Within vdW-DF2, strontium palladium bismuth oxide (SrPdBi2O6) in No. 146 is found to have a ΔH_f of -1.55 eV atom⁻¹.
LuAgOSe in No. 129 was studied in GGA-PBEsol (remark: without LO-TO splitting), where its maximum zone-center phonon frequency (no LO-TO splitting) equals 525 cm-1.
Within HSE, MgCdZn4Se6 in P3m1 (-0.75% uniaxial strain along [1-100]) is found to have a calculated bandgap of 1.97 eV.
Within rev-vdW-DF2, gallium aluminum selenide (GaAlSe2) in No. 187 is found to have a minimum optical phonon frequency ω_min at the Γ point (imaginary modes negative) of 18.83 cm-1.
Within r²SCAN, InPSTe2 in No. 44 (remark: doubtful) is found to have a mean density of states in a window of roughly ±0.2 eV centred on E_F of 0.377 states/eV per atom.
C12H10Cl2HgN2O4 in No. 2 was studied in HSE06+D3, where its calculated bandgap equals 3.70 eV.
barium bismuth nitride (Ba6Bi3N2) in No. 139 was studied in r²SCAN, where its crystallographic density D_x equals 5.914 g cm⁻³, its average nearest-neighbour interatomic distance equals 2.911 Å, its lattice parameter a equals 5.380 Å, its unit cell dimension c equals 28.69 Å and its average distance from the N site to its 5 nearest neighbors equals 2.714 Å.
Within GGA-PBEsol, Ba3NiO4 in R-3c (+2% uniaxial strain along [0001], other dimensions held) is found to have a highest spin moment of any atom of 1.246 μB, an E_strained − E_unstrained of 1.942 meV/atom and an applied uniaxial stress (σ > 0 for tension) of 1.969 GPa.
ruthenium germanide (Ru3Ge4) in No. 12 was studied in MACE-MPA-0 (machine-learned potential), where its G_VRH equals 47.27 GPa, its modulus of elasticity (Hill average) equals 129.0 GPa, its Poisson's ratio (Voigt–Reuss–Hill average) equals 0.364, its longitudinal sound velocity v_l (polycrystalline) equals 5.122 km s⁻¹, its transverse sound velocity v_t of the polycrystalline aggregate equals 2.368 km s⁻¹ and its Debye temperature from elastic constants equals 310.7 K.
Within GGA-PBEsol, In4As in P-3m1 is found to have a crystallographic density D_x of 7.324 g cm⁻³, an average nearest-neighbour interatomic distance of 3.094 Å, a lattice parameter a of 3.336 Å, a unit cell dimension c of 12.56 Å and an average distance from the As site to its 12 nearest neighbors of 3.151 Å.
Cs3SbO4 in Imm2 was studied in SCAN (remark: doubtful), where its reciprocal of the direction-averaged inverse hole effective mass equals 5.122 m_0.
Within r²SCAN, potassium rhenium fluoride (KReF6) in No. 166 is found to have an atomic volume of 15.0 A^3/atom.
Within HSE, beryllium cadmium mercury selenide (BeCdHgSe3) in No. 8 is found to have a mean first-shell distance at the Se site of 2.402 Å.
scandium hafnium nitride (Sc3HfN4) in No. 65 (ε_[001] = -3%, uniaxial) was studied in MACE-MPA-0 (machine-learned potential), where its atomic volume equals 11.2 A^3/atom.
Within HSE, barium tantalum sulfide (BaTa2S6) in No. 12 (-1% (100) biaxial strain) is found to have an atomic volume of 26.6 A^3/atom.
Within HSE, bismuth selenide (Bi2Se3) in No. 159 (+1% (10-10) biaxial strain) is found to have a conduction-band effective mass of 0.25 m_0. In experiments on unstrained Bi2Se3 (R-3m), the electron mass is 0.16 m_e (density-of-states, from transport, extrapolated to band edge).
rock-salt SnTe in No. 225 was studied in MS-B86bl, where its calculated bandgap equals 0.00 eV. In experiments on it, the band gap is 0.2 eV.
Within HSE12, intermetallic Fe6In2SnPb3 in No. 44 (under 3 GPa) (remark: not the ground state) is found to have a mean density of states in a window of roughly ±0.4 eV centred on E_F of 0.299 states/eV per atom, a spin polarisation in the vicinity of the Fermi level of -12.14 % and a highest spin moment of any atom of 3.019 μB.
BaFeO2H in P4/mmm (spins parallel) was studied in r²SCAN (remark: doubtful), where its atomic volume equals 12.3 A^3/atom.
Within SevenNet-l3i5 (machine-learned potential), Ni5FeCo4 in P4/mmm is found to have an atomic volume of 11.0 A^3/atom.
cadmium lead tin sulfide (Cd2Pb3SnS6) in No. 156 was studied in HSE, where its calculated minimum vertical band gap equals 0.939 eV.
Ti2Br5I in Amm2 was studied in rVV10 (remark: without LO-TO splitting), where its maximum zone-center phonon frequency (no LO-TO splitting) equals 273 cm-1.
Within r²SCAN+rVV10, zirconium molybdenum gallium carbide (ZrMoGaC) in No. 156 is found to have a calculated bandgap of 0.00 eV.
hexagonal VSi2 (ε_[0001] = -2%, uniaxial) was studied in r²SCAN, where its lattice parameter a equals 4.550 Å, its unit cell dimension c equals 6.196 Å, its crystallographic density D_x equals 4.804 g cm⁻³, its average nearest-neighbour interatomic distance equals 2.439 Å, its shortest center-to-vertex distance in the V coordination polyhedron equals 2.457 Å and its d_max from V to its first coordination shell equals 2.660 Å. In the lab, unstrained VSi2 (hexagonal, P6222) shows a = 4.562 Å and a density of 4.5 g/cm³.
Na2H4InO4Br in P4/nmm was studied in SevenNet-l3i5+D3(BJ) (machine-learned potential), where its atomic volume equals 13.5 A^3/atom.
Sn5Se3Te2 in C2/m (at 1.5 GPa) was studied in mBEEF, where its atomic volume equals 28.0 A^3/atom.
Co2Ag in I4/mmm was studied in vdW-DF-cx, where its mean density of states in a window of roughly ±0.2 eV centred on E_F equals 0.815 states/eV per atom, its average band velocity magnitude at E_F equals 3.624 10⁵ m/s, its spin polarisation in the vicinity of the Fermi level equals -61.63 % and its highest spin moment of any atom equals 1.602 μB.
Within HSE06+BSE, AgBGeS4 in No. 82 is found to have a median energy of optical transitions of 5.816 eV.
Co2GeSi in No. 51 was studied in GGA-PBEsol, where its ΔH_f equals -0.28 eV atom⁻¹.
Ni5CuGa4 in P4/mmm was studied in N12, where its ΔH_f equals -0.46 eV atom⁻¹.
rhombohedral LaCuO3 (+1% (0001) biaxial strain) was studied in TASK, where its mean density of states in a window of roughly ±0.2 eV centred on E_F equals 0.248 states/eV per atom.
HfBi in P213 was studied in HSE, where its bulk elastic modulus equals 105 GPa.